{"compound": "MgGeAs2", "space_group": "I-42d, No. 122", "system": "Au_Mg, 1-in-8 replacement", "method": "DFT (r2SCAN)", "length of lattice vector a [Å]": 5.984, "unit-cell edge length c [Å]": 10.96, "average nearest-neighbor distance at the 4-coordinate dopant site [Å]": 2.551, "change in cell volume per atom [%]": -0.516}
{"compound": "Hf2Ti3Rh", "space_group": "R-3m, No. 166", "system": "V_Ti⁰, 24-atom supercell", "method": "HSE03", "average DOS within approximately ±0.4 eV of the Fermi level [states/eV per atom]": 1.042}
{"compound": "PbZr3O7", "space_group": "P21/m, No. 11", "system": "N_O (site 6 of 7), 1-in-28 replacement", "method": "r²SCAN+rVV10", "calculated largest energy gap near the Fermi level [eV]": 3.214, "calculated HOMO-LUMO energy gap ΔE_HL [eV]": 0.000}
{"compound": "ordered Cd0.75Hg0.25Se0.25Te0.75", "space_group": "Cm, No. 8", "method": "PET-OMAD-S (machine-learned potential)", "remark": "without LO-TO splitting", "highest Γ-point phonon frequency [cm⁻¹]": 178}
{"compound": "W2B3 (100)", "space_group": "Imm2, No. 44", "system": "9.1 Å thick film", "method": "DFT (r2SCAN)", "workfunction [eV]": 5.1}
{"compound": "Y6FeSn2", "space_group": "P-62m, No. 189", "method": "hybrid DFT (HSE06)", "calculated bandgap [eV]": 0.0}
{"compound": "Ta5Fe (110)", "space_group": "P4/mmm, No. 123", "system": "9.0 Å thick film", "method": "DFT (r2SCAN)", "average DOS within approximately ±0.2 eV of the Fermi level [states/eV per atom]": 0.935, "spin polarisation of the electronic states near the Fermi level [%]": -4.15, "largest atomic spin magnetic moment [μ_B]": 1.755}
{"compound": "Hf2CSn", "space_group": "R3m", "system": "neutral Hf vacancy (site 2 of 2), 28-atom cell, from the pure elements", "method": "r²SCAN+D3(BJ)-ATM", "remark": "doubtful: it includes the strain energy of another functional's geometry", "E_form [eV]": 4.1}
{"compound": "ordered Mg0.2Hg0.8S0.2Te0.8 (100)", "space_group": "I-4m2, No. 119", "system": "4.5 Å thick film", "method": "SG4", "remark": "doubtful: it includes the strain energy of another functional's geometry", "γ_surf [J/m2]": 0.1}
{"compound": "ordered Ta0.8Nb0.2C (001)", "space_group": "I4/m, No. 87", "system": "4.4 Å thick film", "method": "r²SCAN+SOC", "remark": "doubtful: it includes the strain energy of another functional's geometry", "γ_surf [J/m2]": 1.8}
{"compound": "Ag5Sn", "space_group": "Cmmm, No. 65", "method": "r²SCAN+D3(BJ)", "calculated bandgap [eV]": 0.0}
{"compound": "BaPdZn2", "space_group": "R3m, No. 160", "method": "MACE-MPA-0 (machine-learned potential)", "lowest zone-centre optic mode frequency (negative when imaginary) [cm⁻¹]": 43.33}
{"compound": "Bi4SeTe5", "space_group": "P2/m", "method": "DFT (LDA)", "median energy of optical transitions [eV]": 1.928}
{"compound": "Fr2CuF6", "space_group": "Fm-3m, No. 225", "system": "H_i⁰, 36-atom supercell", "method": "DFT (r2SCAN)", "largest displacement of a host atom [Å]": 0.078}
{"compound": "delafossite AgAlO2", "space_group": "R-3m", "system": "Rh substituting for Ag, 1 in 7", "method": "DD-RSH-CAM", "calculated HOMO-LUMO energy gap ΔE_HL [eV]": 2.159, "net spin magnetisation per cell [μ_B]": 0.000, "largest atomic spin magnetic moment [μ_B]": 0.000}
{"compound": "Ta4Mo (0001)", "space_group": "R-3m, No. 166", "system": "14.1 Å thick film", "method": "MS0", "γ_surf [J/m2]": 3.4}
{"compound": "AuGaS2", "space_group": "Cc", "system": "(010) surface, 4.2 Å film", "method": "hybrid DFT (HSE06)", "calculated bandgap [eV]": 2.7}
{"compound": "Y2Au3Al4Sn", "space_group": "C222, No. 21", "system": "Zn_Al (site 1 of 3), 1-in-12 replacement", "method": "DFT (r2SCAN)", "average DOS within approximately ±0.4 eV of the Fermi level [states/eV per atom]": 0.312}
{"compound": "AgCu2Al4 (0001)", "space_group": "R-3m, No. 166", "system": "15.3 Å thick film", "method": "DFT (PBEsol)", "workfunction [eV]": 4.0}
{"compound": "ordered In0.5Ga0.5S0.75Se0.25", "system": "Ge_Ga (next to 1 In and 3 S) in a sheet, dopant: Ge, 25%", "method": "DFT (PBEsol)", "calculated largest energy gap near the Fermi level [eV]": 0.951, "calculated HOMO-LUMO energy gap ΔE_HL [eV]": 0.000}
{"compound": "Pt4Ag", "space_group": "C2/m", "system": "(100) surface, 12.2 Å film", "method": "TM", "workfunction [eV]": 5.5}
{"compound": "KZn4P3 (11-20)", "space_group": "R-3m, No. 166", "system": "4.0 Å thick film", "method": "r²SCAN+rVV10", "γ_surf [J/m2]": 0.6}
{"compound": "PdGeSe4", "space_group": "P2/m, No. 10", "system": "sheet, number of layers: 2", "method": "rVV10", "cleaving energy [J/m2]": 0.5}
{"compound": "rutile NiF2", "space_group": "P42/mnm, No. 136", "experimental value": "band gap = 9.0 eV, ordered moment = 2 μB (tetragonal, for Ni, 23 K)", "method": "DD-RSH-CAM", "calculated largest energy gap near the Fermi level [eV]": 9.130, "calculated HOMO-LUMO energy gap ΔE_HL [eV]": 9.130, "largest atomic spin magnetic moment [μ_B]": 1.873}
{"compound": "Y3Zn2Ag", "space_group": "P-3m1, No. 164", "method": "DFT (LDA)", "formation enthalpy [eV/atom]": -0.3}
{"compound": "Cs4RhO4", "space_group": "I4/m, No. 87", "method": "r²SCAN+D3(BJ)", "remark": "not the ground state", "direction-averaged hole mass m_h (harmonic mean) [m0]": 4.265, "largest atomic spin magnetic moment [μ_B]": 1.473}
{"compound": "Na6CdGe2", "space_group": "C2/m, No. 12", "system": "In_Cd, 1-in-4 replacement", "method": "hybrid DFT (HSE06)", "ΔE_sub [eV]": 0.3}
{"compound": "Ni8InSn2 (001)", "space_group": "Immm, No. 71", "system": "16.4 Å thick film", "method": "DFT (r2SCAN)", "average DOS within approximately ±0.2 eV of the Fermi level [states/eV per atom]": 0.888}
{"compound": "ordered InGa0.5Al0.5Se3 (001)", "space_group": "C2/c, No. 15", "system": "10.5 Å thick film", "method": "DFT (LDA)", "remark": "doubtful: it includes the strain energy of another functional's geometry", "γ_surf [J/m2]": 0.4}
{"compound": "CrPt4", "space_group": "I4/m, No. 87", "method": "DFT (r2SCAN)", "length of lattice vector a [Å]": 6.181, "unit-cell edge length c [Å]": 3.931, "density [g/cc]": 18.41, "average nearest-neighbor distance [Å]": 2.757, "average nearest-neighbor distance around Pt (CN = 12) [Å]": 2.770}
{"compound": "Hf2TaRh3Zn6", "space_group": "Cmm2, No. 35", "method": "DFT (LDA)", "remark": "doubtful: it includes the strain energy of another functional's geometry", "formation enthalpy [eV/atom]": -0.3}
{"compound": "Si", "experimental value": "band gap = 1.12 eV (diamond cubic, 300 K, absorptance spectroscopy with Tauc analysis)", "method": "evGW0@r²SCAN", "calculated largest energy gap near the Fermi level [eV]": 1.028, "calculated HOMO-LUMO energy gap ΔE_HL [eV]": 1.028}